According to GGA-PBE, Al3 As2 P1 in P3m1 has an a-axis length of 3.998 angstrom, a lattice parameter c of 9.793 angstrom, a density ρ of 3.207 g cm⁻³, an average nearest-neighbor distance ⟨d$_{NN}$⟩ of 2.430 angstrom and a minimum distance between any two atoms of 2.388 angstrom.
According to GGA-PBEsol, Ag1 Cs1 O1 in I4/mmm has an a-axis length of 10.13 angstrom and a lattice parameter c of 6.146 angstrom. As measured, it has a = 10.243, c = 6.168 Å (diffraction).
According to LDA, a vanadium-for-Ti substitution in C1 Hf1 N2 Ti2 in P$\bar{3}$m1 (site fraction 1/8) has an a-axis length of 3.064 angstrom, a lattice parameter c of 7.370 angstrom, a mean dopant–neighbour distance over the 6 closest atoms of 2.134 angstrom and a per-atom volume change ΔV/V$_{0}$ of -0.752 %.
At the GGA-PBEsol level, ZrTa2Nb3N6 in Pm shows an a-axis length of 2.983 angstrom, a unit-cell parameter b of 5.512 angstrom, a lattice parameter c of 7.903 angstrom, a density ρ of 10.62 g cm⁻³, an average nearest-neighbor distance ⟨d$_{NN}$⟩ of 2.183 angstrom and a mean separation ⟨d⟩ between zirconium and its 6 closest neighbors of 2.255 angstrom.
At the GGA-PBEsol level, an Au-for-Ir substitution (site 1 of 2) in Co5 Ir3 in Fmm2 (doped with 8.33% Au, biaxially strained by -3.6% in the (100) plane ({11-20} in parent hexagonal indices)) shows an a-axis length of 5.405 angstrom, a unit-cell parameter b of 7.999 angstrom, a lattice parameter c of 8.534 angstrom, a mean dopant–neighbour distance over the 12 closest atoms of 2.579 angstrom and a per-atom volume change ΔV/V$_{0}$ of 0.754 %.
At the GGA-PBEsol level, Ge1 O6 Si2 in C2 shows an a-axis length of 8.666 angstrom, a unit-cell parameter b of 4.931 angstrom and a lattice parameter c of 5.511 angstrom.
According to r²SCAN, an O-for-N substitution in As1 In3 N1 P1 in P3m1 (25% O doping) has an a-axis length of 4.113 angstrom, a lattice parameter c of 9.836 angstrom, a mean dopant–neighbour distance over the 4 closest atoms of 2.540 angstrom and a per-atom volume change ΔV/V$_{0}$ of 2.927 %.
At the GGA-PBEsol level, substitutional Ag in hcp Co (2.78% Ag-doped, under -1.2% (0001) epitaxial strain) shows an a-axis length of 2.425 angstrom, a lattice parameter c of 4.026 angstrom, a mean dopant–neighbour distance over the 12 closest atoms of 2.500 angstrom and a per-atom volume change ΔV/V$_{0}$ of 0.964 %.
According to GGA-PBE, AuAg in R-3m has an a-axis length of 2.930 angstrom and a lattice parameter c of 14.49 angstrom.
At the GGA-PBEsol level, a F-for-O substitution (next to 4 Zn) in ordered Mg$_{0.25}$Zn$_{0.75}$O in P$\bar{4}$m2 (site fraction 1/16) shows an a-axis length of 3.252 angstrom, a lattice parameter c of 9.092 angstrom, a mean dopant–neighbour distance over the 4 closest atoms of 2.158 angstrom and a per-atom volume change ΔV/V$_{0}$ of 1.910 %.
At the GGA-PBE level, cubic perovskite BaTiO$_{3}$ shows an a-axis length of 4.033 angstrom, a density ρ of 5.902 g cm⁻³, an average nearest-neighbor distance ⟨d$_{NN}$⟩ of 2.184 angstrom and a mean separation ⟨d⟩ between barium and its 12 closest neighbors of 2.852 angstrom. Experimentally, BaTiO3 (Pm-3m) has a = 4.01 Å (cubic, above 120 C) and a density of 6.017 g/cm³ (cubic, above 393 K).
According to GGA-PBEsol, Al2 As1 In1 P2 in P3m1 has an a-axis length of 4.013 angstrom and a lattice parameter c of 9.828 angstrom.
According to GGA-PBE, a H-for-O substitution (site 3 of 4) in ordered K$_{0.5}$Rb$_{0.5}$AlGeO$_{4}$ in P3 (12.5% H doping) has an a-axis length of 5.397 angstrom, a lattice parameter c of 9.578 angstrom, a mean dopant–neighbour distance over the 2 closest atoms of 1.973 angstrom and a per-atom volume change ΔV/V$_{0}$ of 6.357 %.
According to GGA-PBE, a Ti-for-Y substitution in O3 Y2 in R$\bar{3}$c (site fraction 1/12) has an a-axis length of 5.762 angstrom, a lattice parameter c of 15.01 angstrom, a mean dopant–neighbour distance over the 6 closest atoms of 2.132 angstrom and a per-atom volume change ΔV/V$_{0}$ of -2.584 %.
According to GGA-PBEsol, In substituting for Ge (site 5 of 7) in Ge7Sn in P3m1 (14.3% In) has an a-axis length of 4.115 angstrom, a lattice parameter c of 13.93 angstrom, a mean dopant–neighbour distance over the 4 closest atoms of 2.623 angstrom and a per-atom volume change ΔV/V$_{0}$ of 5.004 %.
At the GGA-PBE level, an Y-for-La substitution (7-fold site) in orthorhombic La$_{2}$Ti$_{2}$O$_{7}$ in Cmc2$_{1}$ (site fraction 1/8) shows an a-axis length of 3.881 angstrom, a unit-cell parameter b of 25.87 angstrom, a lattice parameter c of 5.635 angstrom, a mean dopant–neighbour distance over the 7 closest atoms of 2.376 angstrom and a per-atom volume change ΔV/V$_{0}$ of -1.210 %.